First-principles data

r²SCAN gives NdTiTaO6 (Pmc21) (remark: 4f moments left out) a net magnetization of 0.0 Bohr magnetons per atom.
r²SCAN gives Ge1 H1 Na1 Th1 (P6̄m2) a volumetric mass density of 7.39 g cm⁻³, an E_compound − E_competing phases of 256 meV per atom, an E_coh per atom of 3.65 eV atom⁻¹ and an electronic density of states at the Fermi level N(E_F) of 0.01 per eV per atom.
HSE predicts that K4TeS2 (R-3m) has a calculated band-gap energy of 2.4 eV.
r²SCAN gives C2 Mo1 N1 Sc2 (P6₃/mmc) a calculated band-gap energy of 0.0 eV.
r2SCAN+rVV10 gives Hf2NCl2 (R-3m) an average volume per atom of 17 Å³ per atom.
r²SCAN gives LiScZnP2 (P3m1) a ΔH_f of -1.0 eV atom⁻¹.
r²SCAN gives La2 O6 Sn1 Zn1 (P2₁/c) a ΔH_f of -2.8 eV atom⁻¹.
r²SCAN gives LaNiP (P63/mmc) a ΔH_f of -1.3 eV atom⁻¹.
r2SCAN, from the optical spectrum predicts that Hg1 In2 Li1 Mg2 (Pmma) has an intraband plasma frequency of 6.41 eV.
r²SCAN predicts that AgBr8 (C2/m) has an optical transmission window width above the lowest-energy plasmon of 0.28 eV, a width of the spectral range with hyperbolic behavior of 0.65 eV, a C* value in CIELAB colour space of 11, a L* of 64, a color coordinate a* of -4 and a b* value of 10.
r2SCAN+rVV10 gives Ge1 Hg1 Se4 Sr1 (Ama2) a hole effective mass in the heaviest direction of 2.36 m₀, a separation ΔE between the top valence band and the next lower band at the hole band edge of 0.25 eV, a minimum interband spacing to the next-higher band over near-edge electron states of 0.76 eV, a minimum splitting between the top two valence bands near the VBM of 0.11 eV and a largest effective mass of either carrier type along any direction of 2.36 m₀.
r2SCAN, for the best-conducting or the mean polarisation predicts that Al2 Ba1 Ga3 (I4/mmm) has an E_pl of the lowest plasmon mode (best-conducting or average polarization) of 12.12 eV.
r2SCAN+rVV10 predicts that BI₃ (boron triiodide) (P6₃/m) has an average volume per atom of 38 Å³ per atom. Measurements on it find a volume of 38.48 Å³/atom (diffraction).
r²SCAN predicts that D019 MgCd₃ has a ΔH_f of -0.1 eV atom⁻¹. Experiment gives MgCd3 (P63/mmc) a formation enthalpy of -20.8 kJ/mol for MgCd3 (298 K).
r2SCAN, from the optical spectrum gives Rh7 Ti1 (Fm3̄m) an intraband plasma frequency of 7.11 eV.
r²SCAN gives Bi2 Li3 Pt2 (I4̄2d) a volumetric mass density of 10.55 g cm⁻³, an E_compound − E_competing phases of -23 meV per atom, an E_coh per atom of 3.51 eV atom⁻¹ and an electronic density of states at the Fermi level N(E_F) of 0.41 per eV per atom.